## S3 Te1 Zn4 (Amm2), bismuth-on-tellurium substitution (Bi_Te), 1 in 4
vdW-DF2 results
remark: doubtful: it includes the strain energy of another functional's geometry
energy of substitution: 1.93 eV

## Au2 Ba1 Sn1(10-10) (R-3m), 8.2 Å film
r2SCAN+SOC results
work function Φ: 3.36 eV

## Cs2 H2 S1 Se1 (P-1)
PBE0 results
onset energy of strong light absorption (abs. coeff. 10/μm): 5.263 eV
optical reflectivity at a wavelength of 589 nm: 6.618 %
optical constant n at 589 nm: 1.693
optical extinction coefficient at a wavelength of 589 nm: 0.000
optical constant n at 193 nm: 1.971
optical extinction coefficient at a wavelength of 193 nm: 0.511

## NiCu3 (P4/mmm), neutral Ni vacancy, 32-atom cell, Ni-rich
r²SCAN results
defect formation energy: 1.17 eV

## Co1 Fe7(100) (I4/mmm), 7.9 Å film
MEAM (force field) results
E_surf: 2.34 J m-2

## Mg2Pd3As2 (C2/m)
GGA-PBEsol results
θD from the mean sound velocity: 270.1 K

## Mg3Cd4S6Se (Cm), neutral Cd-on-Mg antisite (site 2 of 3), 28-atom cell
r²SCAN results
avg. 1NN radial relaxation around the defect (+ outward, − inward): 0.082 Å
max. displacement of host atoms: 0.091 Å

## Ga2 Te5 (I4/m), chlorine-on-gallium substitution (Cl_Ga), 1 in 8
PET-OMAD-S+D3(BJ) (machine-learned potential) results
energy of substitution: 1.47 eV

## Hf1 Pt1 Se6 Sn1, lead-on-tin substitution (Pb_Sn) in a sheet, 1 in 4
MS1 results
E_vac − E_CBM: 5.33 eV

## Pt2SSe3, neutral Se vacancy (site 6 of 6) in a sheet, 36-atom cell
HSE results
calculated widest band gap in the vicinity of the Fermi level: 0.993 eV
calculated energy of the lowest unoccupied state relative to the highest occupied state: 0.993 eV

## Pt1 S4 Sn1 (P3m1), neutral argon interstitial (Ar_i), 24-atom cell, from the pure elements
rev-vdW-DF2 results
defect formation energy: 2.27 eV

## Mo1 S1 Te1 (P3m1), neutral molybdenum-on-tellurium antisite defect (Mo_Te) (site 1 of 3), 36-atom cell, from the pure elements
rVV10 results
remark: doubtful
defect formation energy: 3.51 eV

## Mn2 Ti3 (P4/mmm)
r²SCAN results
remark: doubtful: the cells may be in different spin or electronic states, so their differences needn't come from the stated change
electronic density of states near the Fermi level (within about 0.4 eV): 1.061 states/eV per atom
spin polarization ratio near the Fermi energy: -47.26 %

## Hf3 O1 (P6_322)
BLYP results
electronic density of states near the Fermi level (within about 0.4 eV): 0.581 states/eV per atom

## TaCo3 (I4/mmm)
HISS results
electronic density of states near the Fermi level (within about 0.2 eV): 0.316 states/eV per atom
spin polarization ratio near the Fermi energy: -0.73 %
largest on-site spin moment: 1.843 Bohr magnetons

## Pt1 Sn2 Ti6 (P-62m)
r²SCAN results
calculated density: 7.327 g/cm^3
average distance from each atom to its closest neighbor: 2.717 Å
cell length a: 7.551 Å
c-axis length: 3.303 Å
average nearest-neighbor distance around Sn (CN = 9): 2.852 Å

## cubic InN, chromium-on-indium substitution (Cr_In), 1 in 16
HSE results
remark: doubtful: it includes the strain energy of another functional's geometry
energy of substitution: -0.09 eV

## Co7 Ni1 Ru4 (P3m1)
MACE-MPA-0 (machine-learned potential) results
enthalpy of formation: 0.12 eV atom⁻¹

## Pd1 Pt1 S3 Se1 (Cm)
SevenNet-l3i5 (machine-learned potential) results
remark: doubtful: it includes the strain energy of another functional's geometry
ΔH_mix relative to PtPdS4 (C2/m) and PtPdSe4 (C2/m): 1.527 meV atom⁻¹

## Ga1 Rh1 Ru1 Ta1(100) (I-4m2), 4.1 Å film
AM05 results
remark: doubtful: it includes the strain energy of another functional's geometry
E_surf: 2.56 J m-2

## RuCo2CuAl4 (I4/mmm), (100) surface, 9.8 Å film
GGA-PBEsol results
work function Φ: 4.89 eV

## Cl4 K2 Ni1(001) (I4/mmm), 15.0 Å film
AM05 results
remark: doubtful: it includes the strain energy of another functional's geometry
E_surf: 0.10 J m-2

## Heusler ZrNi2Ga
GGA-PBEsol results
V/N: 13.7 A^3/atom
experiment: volume 14.21 Å³/atom (diffraction)

## pyrite-type CdO2, neutral lithium interstitial (Li_i), 24-atom cell
MS1 results
total spin magnetic moment of the cell: 1.001 Bohr magnetons
largest on-site spin moment: 0.440 Bohr magnetons

## NbCo5 (Cmmm), (100) surface, 3.6 Å film
r²SCAN results
average distance from each atom to its closest neighbor: 2.412 Å
film thickness (nucleus to nucleus): 2.288 Å
smallest interatomic separation: 2.339 Å

## NpRh2Ge2 (I4/mmm)
GGA-PBEsol results
cell length a: 4.048 Å
c-axis length: 10.43 Å
calculated density: 11.43 g/cm^3
average distance from each atom to its closest neighbor: 2.573 Å
smallest interatomic separation: 2.435 Å

## Ba1 Ge2 Ru2 (Fddd)
HSE results
calculated band gap: 0.00 eV

## La2 Mg1 Y1 (C2/m), neutral magnesium-on-yttrium antisite defect (Mg_Y), 32-atom cell
r²SCAN results
electronic density of states near the Fermi level (within about 0.4 eV): 1.184 states/eV per atom

## Fe2 Ni7 (P-31m)
PET-OMat-S (machine-learned potential) results
incompressibility: 83 GPa

## Au1 Ir13 Rh2 (C2), far pair
GGA-PBEsol results
remark: doubtful
E_int of the pair (< 0 for attraction): 0.045 eV

## Hf2 Se6 Ta1 (R-3), 2D sheet, 2 layers
r2SCAN+rVV10 results
cleaving energy: 0.35 J m-2

## hexagonal MgB2(10-11), 12.7 Å film
GGA-PBEsol results
work function Φ: 3.62 eV